First-principles data

B2 ruthenium aluminide by r2SCAN meta-GGA => volume 13.3 Å³ per atom; vs experiment: volume = 13.39 Å³/atom (diffraction)
CaNb₃O₆ in P6̄2m, No. 189 by r2SCAN meta-GGA => volume 13.3 Å³ per atom
V9O8Cl2 in R-3m by r²SCAN+rVV10 => volume 11.1 Å³ per atom
CrNbVO6 in P42nm by PBE+U => volume 10.8 Å³ per atom
VMoNF₅ in P4cc, No. 103 by r²SCAN+rVV10 => volume 14.4 Å³ per atom
LaCoO3 in R-3c by r²SCANh => volume 10.9 Å³ per atom; vs experiment: LaCoO3 (Pm-3m): volume = 11.15 Å³/atom (diffraction)
Sr₃La₂Mn₂O₉ in I4mm, No. 107 by r²SCAN+U => volume 14.3 Å³ per atom
Re2Co3Si in P63/mmc by r2SCAN meta-GGA => volume 11.4 Å³ per atom
Zr₆NiSn₂ in P6̄2m, No. 189, no spin by r2SCAN meta-GGA => volume 21.5 Å³ per atom
KMgBe₃F₉ in R3, No. 146 by r2SCAN meta-GGA => volume 14.2 Å³ per atom
lanthanum dodecaboride (LaB₁₂) in Fm3̄m, No. 225 by DFT (PBE) => volume 8.5 Å³ per atom
FeGaS3 in P63mc by r2SCAN meta-GGA => volume 21.6 Å³ per atom